{"compound": "TaON", "space_group": "P21", "method": "r2SCAN", "net magnetic moment μ [Bohr magnetons per atom]": 0.00}
{"compound": "Ba(OH)I", "space_group": "Pnma", "method": "r²SCAN+rVV10", "net magnetic moment μ [Bohr magnetons per atom]": 0.00}
{"compound": "Zn4SiTe6", "space_group": "P-421m", "method": "r²SCAN+rVV10", "net magnetic moment μ [Bohr magnetons per atom]": 0.00}
{"compound": "TlSc2AsS2", "space_group": "P-3m1", "method": "r2SCAN", "net magnetic moment μ [Bohr magnetons per atom]": 0.00}
{"compound": "Ba3CaPo2S3", "space_group": "P63/mcm", "method": "r2SCAN", "net magnetic moment μ [Bohr magnetons per atom]": 0.00}
{"compound": "Li2SiO3", "space_group": "Cmc21", "method": "PBEsol", "net magnetic moment μ [Bohr magnetons per atom]": 0.00}
{"compound": "Hg2CrO5", "space_group": "P-1", "method": "r²SCAN+U", "net magnetic moment μ [Bohr magnetons per atom]": 0.00}
{"compound": "half-Heusler TiCoSb", "method": "r²SCAN+rVV10", "net magnetic moment μ [Bohr magnetons per atom]": 0.00}
{"compound": "K2TiTeO6", "space_group": "Fm-3m", "method": "r²SCAN+rVV10", "net magnetic moment μ [Bohr magnetons per atom]": 0.00}
{"compound": "Rb2ZrO3", "space_group": "Cmcm", "method": "r2SCAN", "net magnetic moment μ [Bohr magnetons per atom]": 0.00}
{"compound": "ZrTe", "space_group": "P-6m2", "method": "r²SCAN+rVV10", "net magnetic moment μ [Bohr magnetons per atom]": 0.00}
{"compound": "MnSb2O6", "space_group": "P-31m", "method": "r²SCAN+U", "net magnetic moment μ [Bohr magnetons per atom]": 0.00, "expt.": "saturation moment per atom = 0.5444 μB (powder, in a saturating field, 2.4 K, pulsed-field magnetisation up to 25 T)"}
{"compound": "IF5", "space_group": "I4mm", "method": "vdW-DF-cx", "net magnetic moment μ [Bohr magnetons per atom]": 0.00}
{"compound": "GeS", "space_group": "P-3m1", "method": "r²SCAN+D4", "net magnetic moment μ [Bohr magnetons per atom]": 0.00}
{"compound": "LiBa2NpO6", "space_group": "Fm-3m", "method": "r²SCAN+rVV10", "net magnetic moment μ [Bohr magnetons per atom]": 0.00}
{"compound": "Rb2LiPS4", "space_group": "P42/nnm", "method": "r²SCAN+rVV10", "net magnetic moment μ [Bohr magnetons per atom]": 0.00}